Computed values

With DFT-LDA, we obtain for TiMo3C2N2 [P-3m1] a mean density of states in a window of roughly ±0.4 eV centred on EF of 0.372 states/eV per atom.

With RPBE, we obtain for a neutral Co-on-S antisite (4-fold site) in Co9S8 [I4/mmm] (34-atom cell) a mean density of states in a window of roughly ±0.4 eV centred on EF of 0.537 states/eV per atom, a spin polarization P close to the Fermi level of 0.07 %, a net spin magnetic moment per cell of 5.44 μB and a maximum local spin moment of 2.027 μB.

With WC, we obtain for Al3InN4 [Pmmm, orthorhombic] an atomic volume of 9.5 Å3/atom.

In experiments on bulk MgSnN2 (alloy, Fm-3m), the band gap is 2.3 eV. Calculations on a (11-20) slab of magnesium tin nitride [P3m1, trigonal] (t_film = 6.9 Å) with HSE03 yield a calculated VBM–CBM gap of 1.15 eV.

Calculations on TiNbCN [R3m] with r²SCAN+rVV10 yield a mean density of states in a window of roughly ±0.4 eV centred on EF of 0.329 states/eV per atom.

Calculations on substitutional N on the O site (3-fold site) in monoclinic barium bismuth oxide [C2/m, monoclinic] (with 4.17% nitrogen) with r²SCAN yield an a-axis lattice constant of 10.62 angstrom, a b of 6.149 angstrom, a c-axis lattice parameter of 6.197 angstrom, a mean dopant-site bond length (CN = 2) of 2.145 angstrom and a change in average atomic volume of -0.616 %.

With r²SCAN+rVV10, we obtain for substitutional Ba on the Cs site in rock-salt caesium chloride (site fraction 1/16) (remark: doubtful: it includes the strain energy of another functional's geometry) a substitution energy E_sub of 0.66 eV.

Calculations on a slab cut parallel to the (11-20) plane of HgIn (approx. thickness 7 Å, Ag instead of the outermost Hg) with DFT-LDA (remark: doubtful) yield a mean density of states in a window of roughly ±0.2 eV centred on EF of 0.363 states/eV per atom.

With PBE+D3(BJ), we obtain for a neutral Zn monovacancy in Mg3ZnO4 [R-3m, rhombohedral] (32-site supercell) a net spin magnetic moment per cell of 2 μB and a maximum local spin moment of 0.259 μB.

When MgZnO2 (alloy, P63mc) is measured, the band gap is 4.5 eV (film). Calculations on MgZnO2 [P4/mmm] with revPBE+D3(BJ) yield a calculated VBM–CBM gap of 1.69 eV.

Calculations on Ag2Mg3Zn [P63/mmc, hexagonal] with DFT-LDA yield a ΔHf of 0.06 eV/atom.

With GGA-PBEsol, we obtain for a slab cut parallel to the (10-10) plane of zinc(II) oxide (approx. thickness 8 Å, S instead of the outermost O) a calculated VBM–CBM gap of 0.00 eV.

Calculations on a (010) slab of InGaAsP [Pmc21, orthorhombic] (t_film = 7.2 Å) with HSE06@PBE yield a valence band maximum below the vacuum level of 5.24 eV.

Calculations on a (11-20) slab of InAlSb2 [P3m1, trigonal] (t_film = 8.9 Å) with SCAN (remark: doubtful: it includes the strain energy of another functional's geometry) yield a surface energy γ of 0.47 J/m².

Measurements on ZrO2 (phase not stated) find a band gap of 5.8 eV. With HSE, we obtain for zirconium oxide [Pnma, orthorhombic] a calculated VBM–CBM gap of 5.96 eV.

With r²SCAN, we obtain for palladium monoselenide [P-3m1, trigonal] a mean density of states in a window of roughly ±0.4 eV centred on EF of 0.522 states/eV per atom.

Calculations on the (10-10) surface of AuZnGa [P-62m] (12.5 Å film) with r²SCAN yield an average nearest-neighbor distance of 2.639 angstrom, a film thickness (nucleus to nucleus) of 10.77 angstrom and a smallest interatomic separation of 2.574 angstrom.

In experiments on BaS (cubic, Fm-3m), the ionisation energy is 4.9 eV (298 K, photoelectric threshold). Calculations on the (11-20) surface of BaS [P63/mmc] (8.7 Å film) with r²SCAN yield a valence band maximum below the vacuum level of 4.29 eV.

Calculations on a neutral Se monovacancy (site 1 of 2) in a sheet of arsenic(III) selenide (30-site supercell) with HSEsol yield an electron affinity of 3.68 eV.

Calculations on a sheet of ZrSnS4 [P2/m] (1 layer) with PBE+D3(BJ) yield a cleavage energy of 0.35 J/m².

As measured, In (I4/mmm) has a work function of 4.2 eV. With GGA-PBE, we obtain for a (111) slab of face-centered cubic indium metal (t_film = 10.7 Å) an E_vac − EF of 3.72 eV.

With HSE06@PBE, we obtain for a sheet of 2H-WTe2 [P63/mmc] (1 layer) an electron affinity of 3.14 eV.

With mBJ, we obtain for substitutional Cl on the O site (site 3 of 8) in SnSiO4 [P21, monoclinic] (site fraction 1/16) (remark: doubtful) a net spin magnetic moment per cell of 1 μB.

With r²SCAN, we obtain for a neutral La interstitial in LaFeSi [P4/nmm, tetragonal] (24-atom host supercell, chemical potentials taken from the elemental phases) a formation energy of 2.47 eV.

With MACE-MPA-0 (machine-learned potential), we obtain for a neutral O monovacancy (site 2 of 3) in orthorhombic tridymite (silicon dioxide) [C2221, orthorhombic] (36-atom host supercell, O-rich regime) a formation energy of 5.49 eV.

With r²SCAN+D3(BJ), we obtain for NbWS4 [Pmma] an a-axis lattice constant of 12.19 angstrom, a b of 3.254 angstrom, a c-axis lattice parameter of 5.650 angstrom, a theoretical density of 6.000 g/cm³, an average nearest-neighbor distance of 2.417 angstrom and a mean layer spacing of 6.096 angstrom.

With SevenNet-l3i5 (machine-learned potential), we obtain for substitutional N on the C site in LaB5C [P4mm, tetragonal] (site fraction 1/4) a substitution energy E_sub of 0.17 eV.

With GGA-PBEsol, we obtain for Cd5SeTe4 [Cm, monoclinic] an a-axis lattice constant of 7.869 angstrom, a b of 4.543 angstrom and a c-axis lattice parameter of 18.70 angstrom.

With HSE, we obtain for Zn2SnGeO6 [R3, rhombohedral] a calculated largest energy gap near the Fermi level of 2.909 eV and a calculated electronic gap between occupied and empty levels of 2.909 eV.

With DFT-LDA, we obtain for the (100) surface of SnHfO4 [Cmmm] (13.5 Å film) a valence band maximum below the vacuum level of 7.80 eV.

Calculations on a (11-20) slab of Nb2CN [P3m1, trigonal] (t_film = 4.9 Å) with GGA-PBE (remark: doubtful: it includes the strain energy of another functional's geometry) yield a surface energy γ of 1.38 J/m².

Calculations on substitutional N on the O site (3-fold site) in monoclinic hafnium dioxide (with 12.5% nitrogen) with mBJ yield a net spin magnetic moment per cell of 1 μB and a maximum local spin moment of 0.562 μB.